{"compound": "SnSSe", "space_group": "No. 12", "system": "2D form, N = 2 layers", "method": "PBE+D3(BJ)", "E_vac − E_VBM [eV]": 6.1}
{"compound": "CuTeBr", "space_group": "No. 70", "system": "2D form, N = 2 layers", "method": "PBE+D3(BJ)", "average distance from each atom to its closest neighbor [Å]": 2.497, "thickness d from the bottommost to the topmost atom [Å]": 8.738, "average interlayer spacing [Å]": 5.566}
{"compound": "(100) HfZr5N6 surface", "space_group": "No. 12", "system": "6.9 Å thick layer", "method": "PBE", "electron work function [eV]": 2.1}
{"compound": "(110) ZrTi2N3 surface", "space_group": "No. 139", "system": "8.7 Å thick layer", "method": "PBEsol", "electron work function [eV]": 2.5}
{"compound": "MoSeTe", "space_group": "P-3m1", "system": "sheet, 4 layers", "method": "PBE+D3(BJ)", "cleavage energy [J/m^2]": 0.6}
{"compound": "(001) Li4NF surface", "space_group": "No. 88", "system": "7.4 Å thick layer", "method": "PBEsol", "E_vac − E_VBM [eV]": 2.5}
{"compound": "(100) beta-NaFeO2-type MgSiN2 surface", "system": "13.2 Å thick layer", "method": "PBE0@PBE", "E_vac − E_VBM [eV]": 6.1}
{"compound": "rock-salt SnS", "space_group": "No. 225", "method": "LDA", "volume [Å³/atom]": 23, "experiment": "volume 24.39 Å³/atom (diffraction)"}
{"compound": "Mo3B2", "space_group": "No. 127", "system": "neutral Mo monovacancy (V(Mo)) (6-fold site), supercell size: 30 atoms", "method": "PBEsol", "average DOS within approximately ±0.4 eV of the Fermi level [states/eV per atom]": 0.521}
{"compound": "(0001) hexagonal close-packed Ru surface", "system": "6.4 Å thick layer", "method": "PET-OMat-S (machine-learned potential)", "γ_surf [J/m^2]": 2.5}
{"compound": "Rb", "space_group": "P1", "method": "PBE", "a [Å]": 8.310, "cell parameter along the b axis [Å]": 8.310, "lattice constant c [Å]": 11.83}
{"compound": "(110) ordered Ba0.5Sr0.5Si2 surface", "space_group": "No. 20", "system": "6.7 Å thick layer", "method": "r2SCAN", "electron work function [eV]": 3.3}
{"compound": "(010) SnSi5 surface", "space_group": "No. 44", "system": "17.8 Å slab, dangling bonds saturated with H", "method": "HSE06@PBE", "E_vac − E_VBM [eV]": 4.6}
{"compound": "MgHgSeTe", "space_group": "P3m1", "system": "(11-20) surface, 8.9 Å film", "method": "PBE", "computed direct gap Eg,dir [eV]": 1.368}
{"compound": "α-Bi2Pd", "space_group": "C2/m", "method": "PBEsol", "a [Å]": 12.71, "cell parameter along the b axis [Å]": 4.255, "lattice constant c [Å]": 5.644, "ρ_calc [g/cm3]": 11.70, "average distance from each atom to its closest neighbor [Å]": 2.837, "interaxial angle β in the conventional cell [degrees]": 102.6, "experiment": "a = 12.74, b = 4.25, c = 5.665 Å (X-ray diffraction, on the paper's own axes), density 11.5 g/cm³ (froodite, synthetic, measured)"}
{"compound": "HfSn2S5Se", "space_group": "Cm", "system": "sheet, 2 layers", "method": "HSE06@PBE", "E_vac − E_VBM [eV]": 6.6}